Computed values

We ran PBEsol on monoclinic ZrTiSi2 in C2/m (remark: without LO-TO splitting) and found that its highest phonon wavenumber at q = 0 (without LO–TO splitting) is 373 cm-1.
When Ag2HgSiS2Se2 in C2 is calculated with B3LYP+SOC (remark: without LO-TO splitting), the highest phonon wavenumber at q = 0 (without LO–TO splitting) is 474 cm-1.
We ran r²SCAN on trigonal Cd6SSe2Te3 in P3m1 (remark: without LO-TO splitting) and found that its highest phonon wavenumber at q = 0 (without LO–TO splitting) is 273 cm-1.
When hexagonal AuAgNa6O2 in P-6m2 is calculated with r²SCAN (remark: without LO-TO splitting), the highest phonon wavenumber at q = 0 (without LO–TO splitting) is 510 cm-1.
We ran PBEsol on tetragonal Ga2S3 in I41md (remark: without LO-TO splitting) and found that its highest phonon wavenumber at q = 0 (without LO–TO splitting) is 395 cm-1. In experiments on Ga2S3 (Cc), the highest zone-centre phonon is 407 cm⁻¹ (powder, Raman scattering).
We ran PBEsol on orthorhombic AlKSeTe in I212121 (with the lattice vectors of AgAlSeTe) (remark: without LO-TO splitting) and found that its highest phonon wavenumber at q = 0 (without LO–TO splitting) is 405 cm-1.
We ran HSE06 on orthorhombic Ca3SiO in Imma (ε_biax = +1% in the (001) plane) (remark: without LO-TO splitting) and found that its highest phonon wavenumber at q = 0 (without LO–TO splitting) is 383 cm-1.
When cubic PbPd2Mn in Fm-3m (ε_biax = +2.4% in the (001) plane) is calculated with r²SCAN (remark: without LO-TO splitting), the highest phonon wavenumber at q = 0 (without LO–TO splitting) is 160 cm-1.
When AgPN2 in I-42d is calculated with BLYP (remark: without LO-TO splitting), the highest phonon wavenumber at q = 0 (without LO–TO splitting) is 981 cm-1.
When B2NP in P3m1 (+1% biaxial strain in the (10-10) plane) is calculated with PET-OMAD-S (machine-learned potential) (remark: without LO-TO splitting), the highest phonon wavenumber at q = 0 (without LO–TO splitting) is 938 cm-1.
We ran PBEsol on rhombohedral AlGaB3N5 in R3m (at a pressure of 10 GPa) (remark: without LO-TO splitting) and found that its highest phonon wavenumber at q = 0 (without LO–TO splitting) is 1252 cm-1.
We ran LDA on Sr3NF3 in Pm-3m (remark: without LO-TO splitting) and found that its highest phonon wavenumber at q = 0 (without LO–TO splitting) is 284 cm-1.
When SrLi2 in P6/mmm is calculated with PBEsol (remark: without LO-TO splitting), the highest phonon wavenumber at q = 0 (without LO–TO splitting) is 289 cm-1.
When Ba2IrZnN in P4/mmm is calculated with optB88-vdW (remark: without LO-TO splitting), the highest phonon wavenumber at q = 0 (without LO–TO splitting) is 812 cm-1.
When monoclinic Al2NaS3I in Cm ((001) plane strained biaxially by -2.25%, remaining dimensions unchanged) is calculated with r²SCAN (remark: without LO-TO splitting), the highest phonon wavenumber at q = 0 (without LO–TO splitting) is 499 cm-1.
We ran PBEsol on In3GaS3Se3 in R3 (-3% biaxial strain in the (0001) plane, other dimensions held) (remark: without LO-TO splitting) and found that its highest phonon wavenumber at q = 0 (without LO–TO splitting) is 319 cm-1.
We ran PET-OMat-S (machine-learned potential) on rhombohedral Bi in R-3m (remark: without LO-TO splitting) and found that its highest phonon wavenumber at q = 0 (without LO–TO splitting) is 96 cm-1. Experimentally, it has a highest zone-centre phonon of 98 cm⁻¹ (rhombohedral (A7), Raman).
When monoclinic GaInAs2 in Cm (ε_biax = +1.5% in the (001) plane) is calculated with r²SCAN (remark: without LO-TO splitting), the highest phonon wavenumber at q = 0 (without LO–TO splitting) is 247 cm-1.
When tetragonal Be2CdS3 in I-4m2 is calculated with PBEsol (remark: without LO-TO splitting), the highest phonon wavenumber at q = 0 (without LO–TO splitting) is 605 cm-1.
We ran HISS on tetragonal Ga2CdSe4 in P-42m (remark: without LO-TO splitting) and found that its highest phonon wavenumber at q = 0 (without LO–TO splitting) is 281 cm-1. In the lab, Ga2CdSe4 (I-4) shows a highest zone-centre phonon of 257 cm⁻¹ (single crystal, room-temperature Raman).
When LiSr2PO in P4/mmm is calculated with SevenNet-0+D3(BJ) (machine-learned potential) (remark: without LO-TO splitting), the highest phonon wavenumber at q = 0 (without LO–TO splitting) is 420 cm-1.
When tetragonal Pt2YMg2 in I4/mmm is calculated with PBEsol (remark: without LO-TO splitting), the highest phonon wavenumber at q = 0 (without LO–TO splitting) is 362 cm-1.
When Ga4AlAs3N2 in C2 (at 8 GPa) is calculated with HSE06 (remark: without LO-TO splitting), the highest phonon wavenumber at q = 0 (without LO–TO splitting) is 658 cm-1.
When InGaPAs in Pmm2 is calculated with PBEsol (remark: without LO-TO splitting), the highest phonon wavenumber at q = 0 (without LO–TO splitting) is 318 cm-1.
We ran SevenNet-0 (machine-learned potential) on orthorhombic PbHf3 in Cmcm (remark: doubtful; without LO-TO splitting) and found that its highest phonon wavenumber at q = 0 (without LO–TO splitting) is 112 cm-1.
We ran rev-vdW-DF2 on trigonal CdCl2 in P-3m1 (remark: without LO-TO splitting) and found that its highest phonon wavenumber at q = 0 (without LO–TO splitting) is 220 cm-1.
When monoclinic ScBrI2 in C2/m is calculated with LDA (remark: without LO-TO splitting), the highest phonon wavenumber at q = 0 (without LO–TO splitting) is 275 cm-1.
When hexagonal close-packed Pb (initial symmetry C2/m) is calculated with LDA (remark: without LO-TO splitting), the highest phonon wavenumber at q = 0 (without LO–TO splitting) is 79 cm-1.
When Pb4C3Ge in I-42m is calculated with PBEsol (remark: without LO-TO splitting), the highest phonon wavenumber at q = 0 (without LO–TO splitting) is 490 cm-1.
We ran rev-vdW-DF2 on cubic AlAgScLi in F-43m (remark: without LO-TO splitting) and found that its highest phonon wavenumber at q = 0 (without LO–TO splitting) is 367 cm-1.
When tetragonal VZr2C3 in I4/mmm is calculated with PBEsol (remark: without LO-TO splitting), the highest phonon wavenumber at q = 0 (without LO–TO splitting) is 749 cm-1.
We ran HSE06 on CuPtAl2 in Pmmm (remark: without LO-TO splitting) and found that its highest phonon wavenumber at q = 0 (without LO–TO splitting) is 351 cm-1.